[PBEsol+DMFT] LaCoIn5 in P4/mmm: max. long-lived d moment (PM state) = 0.168 Bohr magnetons, largest instantaneous d-shell magnetic moment = 1.414 Bohr magnetons, quasiparticle mass enhancement = 1.206
[PBEsol] Heusler FeCo2Ge in Fm-3m, under biaxial strain of -3% in the (110) plane (remark: doubtful: the average over energy may be far from the value at the Fermi level itself, and can even change the other way): DOS near EF (about ±0.2 eV) = 1.049 states/eV per atom
[LDA] La2NiSe4 in Fmmm (remark: doubtful: it includes the strain energy of another functional's geometry): formation energy from the elements = -1.40 eV per atom
[HSE06] HfZr5GaSb2 in Amm2, -3% biaxial strain in the (001) plane, other dimensions held: DOS near EF (about ±0.2 eV) = 0.249 states/eV per atom, E(ε) − E(0) = 36.84 meV per atom, mean in-plane normal stress in the tension-positive convention = -9.706 GPa
[HSE06+BSE] CsTaCl6 in F-43m: binding energy E_bind of the lowest momentum-direct exciton = 2.587 eV, energy of the lowest optically active exciton = 2.285 eV
[PBEsol] Cs2Te5 in C2/m: volume = 40.3 Å3/atom
[PBEsol] Ba2Cu4Sn3Bi in P-4m2 (remark: doubtful): DOS near EF (about ±0.2 eV) = 0.537 states/eV per atom
[r²SCAN+D3(BJ)] C3H6N8 in P-1, under 3 GPa pressure: electron effective mass = 4.36 m_0
[EAM (force field)] ZrTi7Au2Ag2 in I4mm, +0.75% biaxial strain in the (001) plane (remark: doubtful: it relaxed to a cell whose proportions differ from the given one's by over 8%): E(ε) − E(0) = 0.410 meV per atom, mean in-plane normal stress in the tension-positive convention = 0.456 GPa
[PBEsol] Cu9In2Ge in I4/mmm, ordered I4/mmm structure with 67% unlike-atom pairs (remark: doubtful): DOS near EF (about ±0.4 eV) = 0.282 states/eV per atom, ΔE relative to the P4/mmm configuration = 9.342 meV per atom
[HSE06] Pb7SnSe8 in Fm-3m, (001)-plane biaxial strain: +1%, cell clamped out of plane: calculated lowest direct band-gap energy E_dir = 0.434 eV, E(ε) − E(0) = 2.357 meV per atom, mean in-plane normal stress in the tension-positive convention = 1.299 GPa
[PET-MAD-S 1.6 (machine-learned potential)] Li2MgTiS4 in I-4: frequency of the lowest Γ-point optical mode (negative values denote imaginary frequencies) = 113.5 1/cm
[LDA] Ti4CoRh in P4/mmm: calculated band gap Eg = 0.00 eV
[PBEsol+D3(BJ)] Ga3B2SbN3As3 in P31m, under 3 GPa pressure: calculated band gap Eg = 0.00 eV
[PET-MAD-S 1.6 (machine-learned potential)] LaRhTl4Si2 in P4/mmm (remark: doubtful: it relaxed to a cell whose proportions differ from the given one's by over 8%): Voigt–Reuss–Hill shear modulus = 19.21 GPa, polycrystalline Young's modulus (Hill) = 52.31 GPa, elastic stiffness coefficient c11 = 94.33 GPa, elastic stiffness coefficient c12 = 62.57 GPa, elastic stiffness coefficient c13 = 46.69 GPa, elastic stiffness coefficient c33 = 76.15 GPa
[rVV10] C12H8AgN5O3 in C2: volume = 10.8 Å3/atom [measured: volume = 11.46 Å³/atom (293 K, diffraction)]